Simulation summary

PBEsol gives theta-Al2O3 (remark: without LO-TO splitting) a highest phonon wavenumber at q = 0 (without LO–TO splitting) of 820 cm⁻¹. In experiments on Al2O3 (corundum, R-3c), the highest zone-centre phonon is 751 cm⁻¹ (ceramic, Raman backscattering). PBE+D3(BJ) gives silver aluminum sulfide (AgAlS2) in P3m1 a hole effective mass m_h* harmonically averaged over directions of 0.746 m₀.